Calculated properties

N12-SX run on TiWCSi (R3m), +2.4% (0001) biaxial strain finished: electronic density of states near the Fermi level (within about 0.2 eV) = 0.426 states/eV per atom, mean Fermi speed = 4.470 10⁵ m/s
GGA-PBEsol run on Ga4In3N7 (R3m) finished: direction-averaged hole mass m_h (harmonic mean) = 0.648 m_e
r²SCAN run on Ta6W5Nb (Immm), -0.5% biaxial strain in the (001) plane finished: lattice parameter a = 4.559 angstrom, unit cell dimension b = 6.441 angstrom, length of lattice vector c = 13.81 angstrom, density = 17.18 g/cm3, mean nearest-neighbour (NN) spacing = 2.786 angstrom, minimum first-shell coordination distance d_min of Nb = 2.803 angstrom
r²SCAN run on KPH (P1), -1.5% uniaxial strain along [100] (remark: doubtful: this method may have relaxed the cell to another structure than the given one) finished: computed minimum vertical band gap = 2.264 eV
rVV10 run on C9H3Cl2NO2S (C2/c), 4.5 GPa finished: average volume per atom = 11 Å³ per atom; vs observed: C9H3Cl2NO2S (C2/c) at ambient pressure: volume = 13.11 Å³/atom (120 K, diffraction)
r²SCAN run on Y3Pd3CdIn2 (Amm2) finished: E_form = -0.9 eV per atom
GGA-PBEsol run on Zr6O2N (P-31m) finished: elastic stiffness constant C33 = 323.0 GPa, elastic stiffness constant C44 = 71.31 GPa, Poisson's ratio (Hill) = 0.280, longitudinal sound velocity v_l (polycrystalline) = 6.455 km s⁻¹, polycrystalline shear wave velocity = 3.566 km s⁻¹, Debye characteristic temperature from elastic data = 471.2 K
GGA-PBEsol run on SrZnOTe (P63mc) finished: lowest optical-branch frequency at the BZ center (negative for an imaginary mode) = 37.45 cm⁻¹, ⟨ε_∞⟩ = 6.283, long-wavelength index of refraction (isotropic average) = 2.507
WC run on LuZn2SbO6 (R3) finished: computed minimum vertical band gap = 2.207 eV
r²SCAN run on Co3AgAl4 (P4/mmm) finished: average volume per atom = 12 Å³ per atom
TPSS run on lithium disulfide (P63/mmc), +4.5% biaxial strain in (0001), no Poisson relaxation finished: direction-averaged hole mass m_h (harmonic mean) = 0.920 m_e
GGA-PBEsol run on Ir4Mn (C2/m), at 8 GPa finished: average volume per atom = 13 Å³ per atom
GGA-PBEsol run on Cs2NaMnH6 (P-3m1) finished: net magnetic moment μ = 0.2 Bohr magnetons per atom
GGA-PBEsol run on CaLaMn4As4 (P4/mmm) finished: polycrystalline shear wave velocity = 2.507 km s⁻¹, Debye characteristic temperature from elastic data = 323.0 K
vdW-DF3-opt2 run on Cs3VTe4 (I-43m) finished: average volume per atom = 45 Å³ per atom
PET-MAD-S 1.6 (machine-learned potential) run on LaZnGa3 (I-4m2) finished: G_Hill = 38.03 GPa, Hill Young's modulus E_H = 98.03 GPa, elastic stiffness constant C11 = 127.2 GPa, elastic stiffness constant C12 = 49.92 GPa, elastic stiffness constant C13 = 53.73 GPa, elastic stiffness constant C33 = 127.5 GPa
DFT-LDA run on Mg6SnAl (P4/mmm) finished: average volume per atom = 21 Å³ per atom
GGA-PBEsol run on Pb2Mn2STe3 (C2/m) (remark: not the ground state) finished: E_form = -0.1 eV per atom
GGA-PBEsol run on Ti2FeCo2 (Immm) finished: average volume per atom = 13 Å³ per atom
optPBE-vdW run on ZnSbAs (P3m1), -1.5% biaxial strain in the (0001) plane finished: electronic density of states near the Fermi level (within about 0.2 eV) = 0.382 states/eV per atom, mean Fermi speed = 8.973 10⁵ m/s, E_strain = 2.832 meV/atom, half-trace of the in-plane stress tensor (compression negative) = -1.345 GPa
HSE run on Bi3SbS3 (P21/m) finished: computed E_gap = 1.1 eV
HSE run on ytterbium niobate (I41/amd) finished: bulk modulus B_0 = 147 GPa
WC run on Mg5Cd (Amm2) finished: computed E_gap = 0.0 eV
LAK run on Ge2Bi2Te5 (P1), P1 configuration, 56% heteroatomic pairs (remark: doubtful: it includes the strain energy of another functional's geometry) finished: E_form = 0.0 eV per atom; vs observed: Ge2Bi2Te5 (P-3m1): formation enthalpy = -210 kJ/mol, or -0.2418 eV/atom (powder, 298 K, EMF of concentration cells)
r²SCAN run on BaCo2Cl6 (P-31m) finished: density = 3.355 g/cm3, mean nearest-neighbour (NN) spacing = 2.498 angstrom, lattice parameter a = 6.387 angstrom, length of lattice vector c = 6.554 angstrom, avg. NN distance at the Cl site (2 neighbors) = 2.425 angstrom
r²SCAN run on AlMoN2 (Pmma), lattice parameters set to VMoN2 values finished: electronic density of states near the Fermi level (within about 0.2 eV) = 0.364 states/eV per atom
MACE-MPA-0 (machine-learned potential) run on CsB3S5 (P1), +3% uniaxial strain along [100] finished: E_strain = 3.175 meV/atom, uniaxial stress (+ tensile, − compressive) = 1.370 GPa
r²SCAN run on Fe3Co4Ga (P4/mmm) finished: electronic density of states near the Fermi level (within about 0.2 eV) = 0.180 states/eV per atom, spin polarization near E_F = 61.33 %, maximum atom-resolved spin moment = 3.039 μB
HSE06+D3(BJ) run on BiSb3P4Se4 (P1), lattice parameters set to BiSb3P4S4 values finished: computed E_gap = 0.9 eV
HSE run on C12H30I4N2 (C2/m), 3 GPa finished: computed minimum vertical band gap = 2.892 eV
r²SCAN run on MgBi (P63/mmc), lattice parameters set to LiBi values finished: mean nearest-neighbour (NN) spacing = 2.790 angstrom, avg. NN distance at the Mg site (8 neighbors) = 2.849 angstrom
r²SCAN run on TiPtAl2 (P4/mmm) finished: average volume per atom = 15 Å³ per atom